First-principles data

Calculations on rhombohedral Na₂SrGeS₄ (R3c) with B3LYP yield an E_form of -1.37 eV per atom.
With r2SCAN0, we obtain for monoclinic Ba₂V₄Te₃O₁₈ (C2/c) an E_form of -2.26 eV per atom.
With vdW-DF2, we obtain for hexagonal lanthanum bromide (P6₃/m) an E_form of -2.12 eV per atom. When it is measured, the formation enthalpy is -907.2 kJ/mol.
Calculations on orthorhombic Mo-Pt compound MoPt (Pmma) with r2SCAN yield an E_form of -0.35 eV per atom.
Calculations on orthorhombic nickel orthoborate (Ni₃(BO₃)₂) (Pnnm) with revPBE yield an E_form of -1.30 eV per atom.
Calculations on hexagonal Zr-Pb compound Zr₅Pb₃ (P6₃/mcm) with r2SCAN+D3 yield an E_form of -0.40 eV per atom. In experiments on it, the formation enthalpy is -404.8 kJ/mol (high-temperature direct synthesis calorimetry).
With r2SCAN, we obtain for CaSnSiO5 (C2/c) an E_form of -2.75 eV per atom.
With optB88-vdW, we obtain for garnet-type Co₃Al₂Si₃O₁₂ an E_form of -2.39 eV per atom.
With r2SCAN+D4, we obtain for α-tellurium dioxide an E_form of -1.10 eV per atom. As measured, it has a formation enthalpy of -322.6 kJ/mol (298 K).
With PBE, we obtain for CdSb (Pbca) an E_form of -0.05 eV per atom. Experimentally, CdSb (Pbca) has a formation enthalpy of -14.4 kJ/mol, or -0.0746 eV/atom (298 K).
With HSE06, we obtain for Heusler Ru2HfSn (Fm-3m) an E_form of -0.88 eV per atom.
Calculations on alpha-Ta2C (P-3m1) with HSE06 yield an E_form of -0.77 eV per atom. Experimentally, it has a formation enthalpy of -197.5 kJ/mol (298 K).
Calculations on AsI3 (R-3) with PBE+D3 (remark: it relaxed far from the starting structure) yield an E_form of -0.18 eV per atom. In experiments on it, the formation enthalpy is -58.2 kJ/mol (D0_5, trigonal, 298 K).
Calculations on monoclinic barium strontium titanium oxide Ba₃Sr₂Ti₅O₁₅ (C2/m) with PBE yield an E_form of -3.11 eV per atom.
With RPBE, we obtain for tetragonal Li₂EuGeS₄ (I4̄2m) an E_form of -1.18 eV per atom.
Calculations on CoGa3 (P42/mnm) with PET-OMATPES (a learned potential that was trained on r2SCAN), at its own relaxed structure and not DFT's yield an E_form of -0.20 eV per atom. Experimentally, it has a formation enthalpy of -117.6 kJ/mol (powder, 298 K, direct synthesis calorimetry).
With BEEF-vdW, with its ensemble's spread, we obtain for B2 RhGa (Pm-3m) an E_form of -0.66 eV per atom. As measured, it has a formation enthalpy of -146.4 kJ/mol (powder, high-temperature direct synthesis calorimetry).
With PBE0, we obtain for KLuW2O8 (C2/c) an E_form of -2.57 eV per atom.
With r2SCAN+D4, we obtain for Ni3Ti-type ZrPd₃ an E_form of -0.84 eV per atom. Experimentally, ZrPd3 (P63/mmc) has a formation enthalpy of -337.6 kJ/mol (powder, direct synthesis calorimetry).
Calculations on half-Heusler TiNiSb with PBE yield an E_form of -0.49 eV per atom.
Calculations on MnP-type platinum monogermanide with AM05 yield an E_form of -0.50 eV per atom. Experiment gives it a formation enthalpy of -91 kJ/mol, or -0.47 eV per atom (by direct synthesis calorimetry).
Calculations on WCl6 (R-3) with BEEF-vdW, with its ensemble's spread yield an E_form of -1.01 eV per atom. Measurements on it find a formation enthalpy of -602.5 kJ/mol (298 K).
With r2SCAN+rVV10, we obtain for tetragonal strontium peroxide (SrO₂) (I4/mmm) an E_form of -2.16 eV per atom. In experiments on SrO2 (I4/mmm), the formation enthalpy is -156.4 kcal/mol (single crystal, 298 K).
Calculations on chalcopyrite zinc tin arsenide (I4̄2d) with PBE0 yield an E_form of -0.26 eV per atom. Experiment gives it a formation enthalpy of -58.6 kJ/mol.